Computed values

| crystal | space group | system | method | volume [Å3/atom] | lab value |
|---|---|---|---|---|---|
| Mn2FeO6 | P2 | - | r²SCAN+U | 10.0 | - |
| BaHgSe2 | I4/mcm | - | r²SCAN+rVV10 | 31.6 | BaHgSe2 (Pmc21): volume 30.76 Å³/atom (153 K, diffraction) |
| orthorhombic Sc3SiC4 | Immm | spin-unpolarized | r²SCAN | 11.1 | - |
| tetragonal Be2CuNi3Si2 | P-4m2 | - | r²SCAN | 10.0 | - |
| orthorhombic Hf2LaTlS6 | Pmn2_1 | - | r²SCAN+rVV10 | 22.9 | - |
| Mg2CoO3 | Immm | - | r²SCAN | 9.3 | - |
| monoclinic NaBH4 (sodium borohydride) | Cc | - | PBE | 10.7 | - |
| NaFeCl4 | P212121 | - | r²SCAN+U+rVV10 | 25.0 | volume 26.45 Å³/atom (diffraction) |